HfPtSe2Te2, sheet by SCAN (remark: doubtful) -> electron affinity (EA) 4.52 eV
orthorhombic CoFe (No. 74), started as C2/m by GGA-PBE -> density 8.313 g cm⁻³, average nearest-neighbour interatomic distance 2.452 Å, lattice constant a 2.833 Å, lattice constant b 4.013 Å, lattice parameter c 8.067 Å, d_min(Co–any atom) 2.452 Å; vs experiment: CoFe (wairauite, Pm-3m): density = 8.2 g/cm³
orthorhombic MgHg2ZnO4 (No. 47), at 4 GPa by r²SCAN -> electronic DOS in a window of about ±0.2 eV centered on the Fermi energy 0.121 states/eV per atom
monoclinic Sc4GaN5 (No. 12) by GGA-PBEsol -> harmonic average of the effective mass of holes over crystal directions 0.432 m_0, G_VRH 139.7 GPa, modulus of elasticity (Hill average) 343.7 GPa, Poisson's ratio from the Hill-averaged bulk and shear moduli 0.231, longitudinal sound velocity v_l (polycrystalline) 9.023 km s⁻¹
rock-salt indium(III) nitride, +2.4% biaxial strain in the (001) plane by GFN1-xTB (tight binding) -> elastic strain energy 15.86 meV/atom, mean in-plane normal stress in the tension-positive convention 6.701 GPa
orthorhombic AgSb2Au (No. 65) by DFT-LDA -> average volume per atom 21.5 A^3/atom
trigonal Al2NP (No. 156), -0.75% biaxial strain in the (10-10) plane by GGA-PBE -> average volume per atom 15.1 A^3/atom
rhombohedral SnSi7 (No. 146), -4.5% biaxial strain in the (11-20) plane by PET-OMat-S (machine-learned potential) -> average volume per atom 18.7 A^3/atom
Ruddlesden-Popper barium orthostannate (No. 139), -3% biaxial strain in the (110) plane by MACE-MPA-0 (machine-learned potential) -> elastic strain energy 21.20 meV/atom, mean in-plane normal stress in the tension-positive convention -6.963 GPa
zinc-blende tungsten carbide by GGA-PBE -> electronic DOS in a window of about ±0.2 eV centered on the Fermi energy 0.510 states/eV per atom, mean Fermi speed 4.501 10⁵ m/s, G_VRH 30.34 GPa, modulus of elasticity (Hill average) 87.64 GPa, C11 325.6 GPa, C12 231.1 GPa; vs experiment: WC (P-6m2): shear modulus = 280 GPa, Young's modulus = 669 GPa (297 K)
rhombohedral Ta4C3 (No. 160) by GGA-PBEsol -> computed band-gap energy 0.00 eV
cubic perovskite cesium lead tribromide by r2SCAN+D3(BJ) -> average volume per atom 41.0 A^3/atom; vs experiment: volume = 40.45 Å³/atom (diffraction)